First-principles data

We ran hybrid DFT (HSE06) on Au2AgNiIn2 in C2, no. 5 and found that its lowest optical-branch frequency at the BZ center (negative for an imaginary mode) is 28.95 cm-1.
When AlBP2 in P3m1, no. 156 (+1% uniaxial strain along [1-100]) is calculated with DFT (r2SCAN), the lowest optical-branch frequency at the BZ center (negative for an imaginary mode) is 138.0 cm-1, the lattice thermal conductivity at room temperature, averaged over x, y and z is 53.21 W m-1 K-1, the lattice contribution to the thermal conductivity normal to the c axis at room temperature is 53.49 W m-1 K-1, the lattice thermal conductivity κL along c at room temperature is 52.65 W m-1 K-1 and the mean phonon thermal conductivity κph at room temperature, excluding phonon-isotope scattering is 53.91 W m-1 K-1.
When AgIn4AlSe8 in P-42m, no. 111 is calculated with DFT (r2SCAN), the lowest optical-branch frequency at the BZ center (negative for an imaginary mode) is 33.99 cm-1.
We ran DFT (r2SCAN) on Zn2STe in R3m, no. 160 and found that its lowest optical-branch frequency at the BZ center (negative for an imaginary mode) is 37.42 cm-1.
We ran DFT (r2SCAN) on InSbF6 in C2/m (+1.5% shear strain between [100] and [010]) and found that its lowest optical-branch frequency at the BZ center (negative for an imaginary mode) is 47.45 cm-1, its direction-averaged optical dielectric constant is 2.594 and its directionally averaged long-wavelength refractive index is 1.611.
We ran DFT (r2SCAN) on AlGaP2O8 in C2, no. 5 and found that its lowest optical-branch frequency at the BZ center (negative for an imaginary mode) is 57.26 cm-1.
When chalcopyrite CuInS2 in I-42d (+2% biaxial strain in the (001) plane) is calculated with DFT-PBEsol, the lowest optical-branch frequency at the BZ center (negative for an imaginary mode) is 72.41 cm-1.
When NbAl2 in Cmmm, no. 65 is calculated with DFT (r2SCAN), the lowest optical-branch frequency at the BZ center (negative for an imaginary mode) is 180.6 cm-1.
When Ir2ZnGa in P4/mmm is calculated with DFT-PBEsol, the lowest optical-branch frequency at the BZ center (negative for an imaginary mode) is 96.45 cm-1.
We ran DFT-PBEsol on orthorhombic Cu2GeSe3 and found that its lowest optical-branch frequency at the BZ center (negative for an imaginary mode) is 51.69 cm-1.
We ran rVV10 on 3R-WSe2 in R3m and found that its lowest optical-branch frequency at the BZ center (negative for an imaginary mode) is 164.0 cm-1, its lattice thermal conductivity at room temperature, averaged over x, y and z is 30.36 W m-1 K-1, its lattice contribution to the thermal conductivity normal to the c axis at room temperature is 44.24 W m-1 K-1 and its mean phonon thermal conductivity κph at room temperature, excluding phonon-isotope scattering is 32.32 W m-1 K-1. Experimentally, WSe2 (P63/mmc) has a thermal conductivity of 40 W/(m K) (in the basal plane, 295 K, time-domain thermoreflectance). Experimentally, WSe2 (phase not stated) has a thermal conductivity of 40 W/(m K) (in the basal plane, 298 K, two-dimensional sample).
When MgBe5S2Te4 in P3m1, no. 156 (-1.5% uniaxial strain along [0001]) is calculated with DFT (r2SCAN), the lowest optical-branch frequency at the BZ center (negative for an imaginary mode) is 31.00 cm-1.
When Ca2ZrMnO6 in Fm-3m, no. 225 (on the lattice of Sr2ZrMnO6) is calculated with DFT (r2SCAN), the lowest optical-branch frequency at the BZ center (negative for an imaginary mode) is -193.5 cm-1.
We ran PET-MAD-S 1.6 (machine-learned potential) on In5AlP4As2 in P3m1, no. 156 (+1.6% biaxial strain in the (0001) plane) and found that its lowest optical-branch frequency at the BZ center (negative for an imaginary mode) is 32.69 cm-1.
When SrCoF6 in R-3m, no. 166 (+2.25% uniaxial strain along [1-100], other dimensions held) is calculated with DFT-PBEsol (remark: doubtful), the lowest optical-branch frequency at the BZ center (negative for an imaginary mode) is 20.35 cm-1.
We ran DFT (r2SCAN) on Fe2Al in I4/mcm, no. 140 and found that its lowest optical-branch frequency at the BZ center (negative for an imaginary mode) is -26.98 cm-1.
When Pt6Te3Se in R3, no. 146 is calculated with DFT-PBEsol, the lowest optical-branch frequency at the BZ center (negative for an imaginary mode) is 46.76 cm-1.
We ran DFT (r2SCAN) on In4NP2Sb in P-4m2, no. 115 and found that its lowest optical-branch frequency at the BZ center (negative for an imaginary mode) is 38.30 cm-1.
We ran DFT (r2SCAN) on Sc6AlN7 in Immm, no. 71 (+1.6% biaxial strain in the (001) plane) and found that its lowest optical-branch frequency at the BZ center (negative for an imaginary mode) is -171.8 cm-1.
When LaScS2 in P4/mmm, no. 123 is calculated with HISS, the lowest optical-branch frequency at the BZ center (negative for an imaginary mode) is 103.4 cm-1.
We ran DFT-PBEsol on MgPd5 in Cmmm, no. 65 and found that its lowest optical-branch frequency at the BZ center (negative for an imaginary mode) is 125.8 cm-1.
When NaSrHgBi in F-43m is calculated with vdW-DF2, the lowest optical-branch frequency at the BZ center (negative for an imaginary mode) is 43.41 cm-1.
We ran DFT (r2SCAN) on Sc2InBN4 in Pm, no. 6 and found that its lowest optical-branch frequency at the BZ center (negative for an imaginary mode) is -540.7 cm-1.
When SnB2TiS6 in R-3, no. 148 is calculated with DFT-PBEsol, the lowest optical-branch frequency at the BZ center (negative for an imaginary mode) is 42.12 cm-1.
When WMoS3Te in P3m1 is calculated with rVV10, the lowest optical-branch frequency at the BZ center (negative for an imaginary mode) is 26.66 cm-1.
When Ag2ZnCl4 in I-42m, no. 121 is calculated with DFT-PBEsol, the lowest optical-branch frequency at the BZ center (negative for an imaginary mode) is 28.98 cm-1, the direction-averaged optical dielectric constant is 3.415, the directionally averaged long-wavelength refractive index is 1.848 and the signed birefringence (nε − nω) is -0.018.
We ran EAM (force field) on L12 TiAl3 in Pm-3m, no. 221 and found that its lowest optical-branch frequency at the BZ center (negative for an imaginary mode) is 230.9 cm-1.
We ran MACE-MPA-0 (machine-learned potential) on LaY2O4I in P4/mmm, no. 123 and found that its lowest optical-branch frequency at the BZ center (negative for an imaginary mode) is -28.20 cm-1.
We ran hybrid DFT (HSE06) on La5Ag in P4/mmm, no. 123 (+2% biaxial strain in the (110) plane) and found that its lowest optical-branch frequency at the BZ center (negative for an imaginary mode) is 39.26 cm-1.
We ran DFT (r2SCAN) on NaBiSSe in R3m and found that its lowest optical-branch frequency at the BZ center (negative for an imaginary mode) is 70.19 cm-1, its lattice thermal conductivity at room temperature, averaged over x, y and z is 1.378 W m-1 K-1, its lattice contribution to the thermal conductivity normal to the c axis at room temperature is 1.667 W m-1 K-1, its lattice thermal conductivity κL along c at room temperature is 0.799 W m-1 K-1 and its mean phonon thermal conductivity κph at room temperature, excluding phonon-isotope scattering is 1.380 W m-1 K-1.
When Pb6ZnSTe6 in R3m, no. 160 is calculated with DFT (r2SCAN) (remark: doubtful: the cells may differ in a second way, such as a distortion that only some of them made, so their differences needn't come from the stated change), the lowest optical-branch frequency at the BZ center (negative for an imaginary mode) is -30.79 cm-1.
When B4PNSb2 in R3m is calculated with DFT-PBEsol, the lowest optical-branch frequency at the BZ center (negative for an imaginary mode) is -200.7 cm-1.